DFT results

Task: estimate the rVV10 result for ScGaTe3 in Cmc2_1.
Answer: volume 32 A^3/atom

Q: What does PBEsol give for CuAuCdGeS3Te in P1?
A: The volume is 22 A^3/atom.

Task: estimate the HSE06 result for Ag2AuGaF6 in C2/m.
Answer: volume 15 A^3/atom

Q: What does LDA give for CaZn2Si2 in I4/mmm?
A: The volume is 17 A^3/atom.

Task: estimate the PBEsol result for InS in Pnnm.
Answer: volume 23 A^3/atom
As measured, it has a volume of 23.29 Å³/atom (diffraction).

Q: What does r2SCAN give for TaTi3V2Cu2 in Pmm2?
A: The volume is 15 A^3/atom.

Task: estimate the rVV10 result for ordered Sn0.25Ge0.75S0.75Te0.25 in Pm.
Answer: volume 26 A^3/atom

Task: estimate the HSEsol result for GeSi3C6 in Cm (at 10 GPa).
Answer: volume 9 A^3/atom

Task: estimate the r2SCAN result for A15 V3As.
Answer: volume 13 A^3/atom

Task: estimate the r²SCAN+rVV10 result for ordered In0.25Ga0.75P0.25Sb0.75 in P3m1.
Answer: volume 28 A^3/atom

Q: What does SCAN+rVV10 give for TiMoS3Te in P3m1 (at 4 GPa)?
A: The volume is 19 A^3/atom.

Task: estimate the r²SCAN+SOC result for TaMo6 in R-3m.
Answer: volume 16 A^3/atom

Q: What does LDA give for Mg6Ir2Rh in P-3m1?
A: The volume is 16 A^3/atom.

Q: What does optPBE-vdW give for InSbSSe2 in P3m1?
A: The volume is 27 A^3/atom.

Q: What does PET-OMat-S (machine-learned potential) give for TiIrCoGe in I-4m2 (uniaxially strained by +2% along [001])?
A: The volume is 14 A^3/atom.

Q: What does PBEsol give for BaSe3 in C2/m?
A: The volume is 28 A^3/atom.
In the lab, BaSe3 (P-421m) shows a volume of 28.15 Å³/atom (diffraction).